With Boltzmann equation in PET-MAD, on a structure that the potential relaxed and DFT didn't, we obtain for MgP2Si (space group I-42d) (temperature: 300) a share of the lattice thermal conductivity that is tunnelling between modes at 300 K by the Boltzmann equation in a learned potential of 0.94 %, a share of the heat-carrying phonons' scattering that is by four-phonon collisions at 300 K by the Boltzmann equation in a learned potential of 6.7 %, a free path beyond which half of the heat is carried at 300 K by the Boltzmann equation in a learned potential of 198.0 nm, a lattice thermal conductivity along a at 300 K by the Boltzmann equation in a learned potential of 29.82 W/(m K), a lattice thermal conductivity along b at 300 K by the Boltzmann equation in a learned potential of 29.82 W/(m K) and a lattice thermal conductivity along c at 300 K by the Boltzmann equation in a learned potential of 28.55 W/(m K).
Calculations on Ce2In3Ge3 (space group Pmmm) with DFT-r2SCAN yield a shear modulus of 35 GPa and a Young's modulus of 90 GPa.
With r2SCAN+rVV10, we obtain for BiPd2Te (space group P-6m2) a shear modulus of 27 GPa and a Young's modulus of 76 GPa.
With Eliashberg theory (on r2SCAN's linear response, with PBEsol's spin-orbit correction), we obtain for In2Sc3Te6 (space group C2/m) a Sommerfeld coefficient γ in r2SCAN, with any correction for spin-orbit coupling of 7.93 mJ/(mol K²), a superconducting temperature by anisotropic Eliashberg theory in r2SCAN, with any correction for spin-orbit coupling of 0.0 K, an electron-phonon coupling λ of 0.35, a superconducting temperature by isotropic Eliashberg theory of 0.0 K, a product of λ and the phonons' mean square energy in r2SCAN, with any correction for spin-orbit coupling of 57 meV² and a logarithmic mean energy of the phonons that couple in r2SCAN, with any correction for spin-orbit coupling of 9.0 meV.
With a photodiode's simulation (drift-diffusion, with HSE06's gap and carriers and r2SCAN's spectrum), we obtain for BeGeN2 (space group Pna21) (remark: for evenly absorbed light, since the calculation absorbs none) a photodiode bandwidth of 67.08 GHz and a saturation current density of 44738.0 A/cm².
With r2SCAN+rVV10, we obtain for Al2Ge4O11 (space group P-1) a volume of 10 Å³/atom.
With HSEsol, we obtain for alpha-Bi2O3 (space group P21/c) a magnetic moment of 0.0 μB/atom.
Experimentally, Se (P3121) has a band gap of 1.74 eV (hexagonal, 300 K, direct). Calculations on gray Se with DD-RSH-CAM with spin-orbit coupling yield a calculated band gap of 1.6 eV.
Calculations on CEr2N2O2 (space group P-3m1) with DFT-HSE06 (remark: 4f levels left out) yield a calculated band gap of 5.2 eV.
Calculations on As2GeMg (space group I-42d) with AMSET without the carriers' screening of phonons (r2SCAN's bands fitted to HSE06's, with spin-orbit coupling) yield a share of polar phonons in the pure crystal's scattering of electrons at 300 K of 94 %, a ratio of the best axis's peak power factor with electrons at 300 K by AMSET to the worst axis's at that doping of 1.2, a peak power factor with electrons at 300 K by AMSET along the best axis of 8.3 μW/(cm K²), a conductivity with 10¹⁹ electrons per cm³ at 300 K by AMSET of 883 S/cm and a mobility with 10¹⁹ electrons per cm³ at 300 K by AMSET of 551 cm²/(V s).
In the lab, BiFS2Sr (P4/nmm) shows a volume of 22.98 Å³/atom (300 K, diffraction). With rev-vdW-DF2, we obtain for BiFS2Sr (space group P4/nmm) a volume of 23 Å³/atom.
With r2SCAN+U, we obtain for B6CaCu6O18Sr2 (space group C2) a shear modulus of 34 GPa and a Young's modulus of 90 GPa.